In the lab, ZnAl2Se4 (I-4) shows a band gap of 3.52 eV (13 K, optical energy gap). According to HSE06, zinc aluminum selenide in P$\bar{4}$2m, #111 has a calculated E$_{gap}$ of 3.1 eV.
According to HSE06, C$_{5}$H$_{9}$N$_{2}$O$_{8}$Sm in C222$_{1}$, #20 (remark: 4f levels left out) has a calculated E$_{gap}$ of 6.4 eV.